Computed values

pyrite-type NiP2 / PET-OMAD-S (machine-learned potential) / incompressibility: 165 GPa
zinc-blende BeS [F-43m] / PBEsol / incompressibility: 97 GPa; vs experiment: bulk modulus 105 GPa
In2AlP3 [Imm2] / PET-OMAD-S (machine-learned potential) / incompressibility: 70 GPa
galena (PbS) [Fm-3m], initial structure: rock salt / LDA / incompressibility: 67 GPa; vs experiment: bulk modulus 59.33 GPa (rock salt, single crystal, from stiffness constants)